crystal  space group  system  method  remark  result  experimental value
(010) SnSiO4 surface  #65  thickness t = 12.9 Å  HSE06@PBE  -  ionization energy 8.60 eV  -
(10-10) CuSe surface  #194  thickness t = 13.4 Å  PBE  -  surface energy 0.41 J/m2  -
(11-20) Nb2CoCuSn2 surface  #156  thickness t = 4.3 Å  PBE  -  work function 4.37 eV  -
W2MoSi6  C222  -  SevenNet-0 (machine-learned potential)  -  lowest optical phonon at the zone centre (negative if imaginary) 75.92 cm⁻¹  -
SnSi3C4  #215  neutral C vacancy defect, 32 atoms per supercell, pure elements as reference  PBE  -  defect formation energy 2.62 eV  -
Cs2Se3  Cmc21  -  PBE0@PBE  -  calculated band gap 2.28 eV  -
HAlSO  -  sheet  PBE+D4  -  ionization energy 5.51 eV  -
(100) LaLuS3 surface  #11  thickness t = 13.7 Å  PBE+D3(BJ)  -  electron affinity 3.35 eV  -
Al2SeS  -  I-for-Se substitution in a sheet, 1/9 substitution  SevenNet-0+D3(BJ) (machine-learned potential)  -  substitution energy 0.34 eV  -
VMoNi4  C2/m  (110) surface, 7.4 Å film  r²SCAN  doubtful: it includes the strain energy of another functional's geometry  surface energy 3.10 J/m2  -
Pb4SSe2Te  -  sheet  r²SCAN  doubtful  ionization energy 4.68 eV  -
In3GaN4  #156  neutral N vacancy defect (site 3 of 4), 32 atoms/cell  PBE  -  mean outward shift of the defect site's first shell of neighbours -0.055 Å; largest shift of a host atom 0.070 Å  -
Mo3Te5Se  -  sheet  PBE  doubtful  electron affinity 3.87 eV  -
(11-20) Mg2CdZnO4 surface  #156  thickness t = 5.0 Å  PBE  doubtful: it includes the strain energy of another functional's geometry  surface energy 1.01 J/m2  -
Rb2AgInCl6 double perovskite  #225  -  PBE  -  volume 29.3 Å³/atom  -
AlBN2  #8  -  PBEsol  -  calculated smallest direct gap 3.410 eV  -
Li2MgAg4Cd  #12  -  r²SCAN  -  density of states within about 0.4 eV of the Fermi level 0.299 states/eV per atom  -
Rb2KB2Ta3O12  #38  -  mBJ  -  mean electron mass 0.73 m_e  -
2H-WS2  -  sheet, 1 monolayer  rev-vdW-DF2  -  cleavage energy 0.37 J/m2  -
(010) monoclinic ZrO2 surface  #14  thickness t = 7.8 Å  PBE  -  ionization energy 3.63 eV  -
(11-20) LiNbO3-type ZnSnO3 surface  -  thickness t = 5.4 Å  LDA  -  electron affinity 5.77 eV  -
Ni  #166  neutral interstitial H atom, biaxial ε∥ = +1.6% on (111), 27 atoms/cell  PBEsol  -  density of states within about 0.4 eV of the Fermi level 1.535 states/eV per atom; spin polarisation near the Fermi level -68.44 %; net spin moment of the cell 17.09 μB; largest spin moment on one atom 0.664 μB  -
InGa4Sb5  R3m  (11-20) surface, 6.6 Å film  RPBE  doubtful: the gap is so narrow that the bands may be crossed or inverted  calculated smallest direct gap 0.450 eV  -
InGaZnO4  #160  neutral In vacancy defect, 28 atoms/cell  LDA  -  net spin moment of the cell 3 μB; largest spin moment on one atom 0.512 μB  -
MgZn3O4  I-42m  neutral Zn vacancy (site 2 of 2), 32-atom cell  PBEsol+D3  -  calculated widest gap near the Fermi level 1.358 eV; calculated gap between filled and empty levels 0.000 eV  MgZn3O4 (alloy, P63mc): band gap 3.83 eV (film, optical absorption)
Sr3ZrTiRuO9  #156  -  PBE  -  density of states within about 0.4 eV of the Fermi level 0.198 states/eV per atom; spin polarisation near the Fermi level -64.33 %; largest spin moment on one atom 1.382 μB  -
(100) PtNi6 surface  #12  thickness t = 10.0 Å  PBEsol  -  work function 4.79 eV  -
V2FeCoPd6Ni6  #121  -  PBEsol  -  density of states within about 0.4 eV of the Fermi level 1.163 states/eV per atom; spin polarisation near the Fermi level -37.27 %; largest spin moment on one atom 3.069 μB; energy of mixing from VFePd3Ni3 and VCoPd3Ni3 in the P-4m2 structure 2.368 meV/atom  -
Al3As2Sb  #44  -  HSE06@PBE  -  calculated band gap 1.65 eV  -
Cd2Zn2SeTe3  #25  -  PBE  -  volume 31.1 Å³/atom  -
(11-20) InBP2 surface  #160  thickness t = 5.4 Å  r2SCAN+SOC  -  electron affinity 4.04 eV  -
LaYTaNbO8  #5  -  LDA  -  density 7.037 g/cm³; mean distance to the nearest neighbour 1.948 Å; lattice constant a 7.014 Å; lattice constant b 11.00 Å; lattice constant c 5.041 Å; β of the conventional cell 130.2 °  -